First-principles data

1. NaCaIBr2 (Cmcm): DD-RSH-CAM with spin-orbit coupling calculated band gap 5.81 eV
2. elpasolite Cs2NaBiCl6: r²SCAN calculated band gap 4.19 eV; vs expt.: optical gap = 3.1 eV (powder, diffuse reflectance)